Computed values

formula & space group & system & functional & remark & result & measured \\
\hline
akimotoite (magnesium metasilicate) & R-3 & tantalum at the magnesium position, 1-in-8 replacement & HSE & - & calculated widest gap near the Fermi level 4.937 eV; calculated gap between filled and empty levels 2.529 eV; net spin moment of the cell 3 μB; largest spin moment on one atom 1.996 μB & undoped MgSiO3 (enstatite, Pbca): band gap 8.8 eV (300 K, normal-incidence specular reflectance) \\
monoclinic iron(II) pyrophosphate (Fe$_2$P$_2$O$_7$) & C2/m & silver at the iron position, 1-in-6 replacement & MVS & - & calculated widest gap near the Fermi level 1.486 eV; calculated gap between filled and empty levels 0.000 eV & - \\
tetragonal Ba$_3$Ti$_2$S$_7$ & I4/mmm & - & HSE & - & calculated widest gap near the Fermi level 0.598 eV; calculated gap between filled and empty levels 0.598 eV & - \\
tetragonal barium peroxide & - & - & DD-RSH-CAM & - & calculated widest gap near the Fermi level 5.718 eV; calculated gap between filled and empty levels 5.718 eV & - \\
stibnite Sb2S3 & Pnma & Ir substituting for Sb (3-fold site), 1 in 24 & r²SCAN+D3(BJ) & - & calculated widest gap near the Fermi level 1.185 eV; calculated gap between filled and empty levels 1.185 eV & undoped Sb2S3 (Pnma): band gap 1.62 eV \\
trigonal ordered CdSe$_{0.125}$Te$_{0.875}$ & P3m1 & - & DD-PBE0 & - & calculated widest gap near the Fermi level 1.253 eV; calculated gap between filled and empty levels 1.253 eV & - \\
tetragonal Cs$_2$SbOF$_5$ & I4mm & potassium at the cesium position, 1-in-8 replacement & r²SCAN+SOC & - & calculated widest gap near the Fermi level 3.930 eV; calculated gap between filled and empty levels 3.930 eV & - \\
GdNbO4 & C2/c & Mg substituting for Nb, 1 in 4 & HSE & - & calculated widest gap near the Fermi level 2.747 eV; calculated gap between filled and empty levels 0.292 eV; net spin moment of the cell 25 μB; largest spin moment on one atom 6.950 μB & undoped GdNbO4 (monoclinic fergusonite, C2/c): band gap 4.93 eV (powder, UV-vis diffuse reflectance) \\
monoclinic ordered In$_{0.125}$Al$_{0.875}$N & Pm & - & PBEsol+D3(BJ) & - & calculated widest gap near the Fermi level 2.797 eV; calculated gap between filled and empty levels 2.797 eV & - \\
FrLiMgTe2 & I-4m2 & - & HSE & - & calculated widest gap near the Fermi level 3.071 eV; calculated gap between filled and empty levels 3.071 eV & - \\
2H-tin(IV) sulfide & P-3m1 & gold at the tin position, 1-in-9 replacement & HSE & doubtful: the k-mesh, or the interpolation on it, may be too coarse & calculated widest gap near the Fermi level 0.395 eV; net spin moment of the cell 0.000 μB; largest spin moment on one atom 0.000 μB & undoped SnS2 (hexagonal, P-3m1): band gap 2.3 eV \\
YCuPbS3 & Pnma & Sn substituting for Pb, 1 in 8 & HSE & - & calculated widest gap near the Fermi level 2.445 eV; calculated gap between filled and empty levels 2.445 eV & - \\
rhombohedral Lu$_2$ScAlO$_6$ & R3 & neutral lutetium vacancy defect (site 1 of 2), 40-atom supercell & r²SCAN & - & calculated widest gap near the Fermi level 4.621 eV; calculated gap between filled and empty levels 0.060 eV & - \\
rhombohedral KAg$_2$AlF$_6$ & R-3 & cesium at the potassium position, 1-in-4 replacement & BEEF-vdW & - & calculated widest gap near the Fermi level 2.843 eV; calculated gap between filled and empty levels 2.843 eV & - \\
trigonal CaZrTeO$_6$ & P312 & - & HSE & - & calculated widest gap near the Fermi level 4.676 eV; calculated gap between filled and empty levels 4.676 eV & - \\
Mg2Cd2Zn4AsTe7 & P1 & close pair & HSE & - & calculated widest gap near the Fermi level 1.916 eV; calculated gap between filled and empty levels 0.000 eV & - \\